Computed values

Calculations on PuCuAl (Imma) with r2SCAN yield a density of 10.25 g/cc, an energy relative to competing phases of 29 meV per atom, a cohesive energy (E_coh) of 3.89 eV/atom and a density of states at the Fermi energy of 0.76 per eV per atom.

Calculations on zinc at an interstitial site (Znᵢ) in In₄Cu₃AgTe₈ (P1, triclinic) with r2SCAN+rVV10, against HSE06's band edges yield a donor depth below Ec of 0.35 eV and a min(ET − EV, EC − ET) for the deepest defect level of 0.49 eV.

With r2SCAN+rVV10, we obtain for NbSn₈Pb₂₃Te₃₂ (Cm, monoclinic) a cell volume per atom of 33.4 Å3/atom.

With r2SCAN, we obtain for CaCu5-type Ni₅Th a cell volume per atom of 13.7 Å3/atom. Experimentally, it has a volume of 14.02 Å³/atom (diffraction).

With r2SCAN+U, we obtain for V₇MnSr₁₆O₃₂ (Pmmm, orthorhombic) a computed E_gap of 0.58 eV.

With r2SCAN, we obtain for Al₂ZnHf (P4/mmm, tetragonal) a G-modulus of 87 GPa and a Young modulus of 208 GPa.

With HSEsol, we obtain for Bi₃ScBa₃ (Cmce, orthorhombic) a net magnetic moment μ of 0.00 μ_B/atom.

Calculations on WTa₁₈Ge₁₁ (C2, monoclinic) (element: W) with a learned potential, harmonic, on a structure that the potential relaxed and DFT didn't yield a frequency of the softest zone-centre optic mode with a machine-learning interatomic potential (negative when imaginary) of 17 cm⁻¹, a maximum phonon frequency at Γ from a machine-learned interatomic potential (no NAC) of 289 cm⁻¹, a minimum phonon frequency over cell-doubling q-points with a machine-learned interatomic potential (negative values denote imaginary frequencies) of 14 cm⁻¹, a wavenumber of the largest imaginary mode from a machine-learned force field (written as negative, 0 if absent) of 0 cm⁻¹, a MLIP maximum phonon frequency of 290 cm⁻¹ and a ⟨ωph⟩ (ML potential) of 161 cm⁻¹.

With HSE06, we obtain for ZnGeO₃ (Pnma, orthorhombic) a computed E_gap of 3.97 eV.

With RPBE, we obtain for the Sn₄RhBa (010) surface (Cmcm, orthorhombic) an adsorption energy of CO calculated with the RPBE functional of -0.18 eV, an adsorption energy of COOH calculated with the RPBE functional of -0.09 eV and a CO adsorption energy minus COOH adsorption energy using the RPBE functional of -0.09 eV.

Calculations on Ni₃MnGe₂ (P6₃/mmc, hexagonal) with r2SCAN yield a G-modulus of 57 GPa and a Young modulus of 151 GPa.

Calculations on a neutral Mg vacancy in Mg2Ag6Al (P42/mnm) (Mg-rich) with r2SCAN yield an E_form of 1.21 eV.

Calculations on Sn₄Cu₄Lu₃ (Immm, orthorhombic) with r2SCAN yield a computed E_gap of 0.00 eV.

Calculations on K2HfSe3 (C2/m) with r2SCAN+rVV10 yield a cell volume per atom of 27.8 Å3/atom.

With LDA, we obtain for TiSe (P6₃/mmc, hexagonal) a cell volume per atom of 16.1 Å3/atom. Experimentally, TiSe (P63/mmc) has a volume of 17.06 Å³/atom (diffraction).

Calculations on phosphorus on the silicon site (PSi) in LTA-type zeolite SiO₂ with r2SCAN, against HSE06's band edges yield a donor depth below Ec of 1.78 eV, an acceptor level position above Ev of 5.59 eV and a min(ET − EV, EC − ET) for the deepest defect level of 1.78 eV.

Calculations on CaTaO2N (Pna21) with HSE06 yield a computed E_gap of 3.11 eV. Experiment gives CaTaO2N (Pnma) an optical gap of 2.4 eV (powder, diffuse reflectance onset).

Calculations on CaNiGe (Pnma) with r2SCAN yield a lowest E_f (antisite pair) of 1.41 eV.

With the study of a defect (r2SCAN, against HSE06's band edges), we obtain for interstitial Na in Ca3Si2O7 (P21/c) a formation energy of the defect with the Fermi level at mid-gap, under growth conditions that favour it of -0.07 eV and an interstitial E_f at EF = Eg/2 (elemental chemical potential) of -0.73 eV.

Calculations on a neutral missing nitrogen atom (VN) in In₄Cu₃Sr₈N₅ (Immm, orthorhombic) with r2SCAN yield a total magnetic moment change ΔM upon vacancy formation of 0.00 μ_B.

With r2SCAN, we obtain for OsY₁₁F₃₆ (P1, triclinic) a largest atomic magnetic moment of 3.16 μ_B, a volume magnetization μ0M of 0.00 T and a lowest energy among non-FM spin configurations, referenced to FM of -1 meV per magnetic atom.

With r2SCAN, we obtain for ordered Ba₀.₅Sr₀.₅V₂N₄ (P3̄1m, trigonal) a net magnetic moment μ of 0.00 μ_B/atom.

Calculations on the Mo₄N₃ (0001) surface (P6₃/mmc, hexagonal) with r2SCAN yield a work function φ of 5.87 eV.

With RPBE, we obtain for the (20-1) surface of Zr2NiGe2 (C2/m) a ΔE_H (RPBE) of -0.152 eV, an adsorption energy of CO calculated with the RPBE functional of -1.48 eV and a DFT-RPBE adsorption energy of atomic hydrogen minus that of CO of 1.33 eV.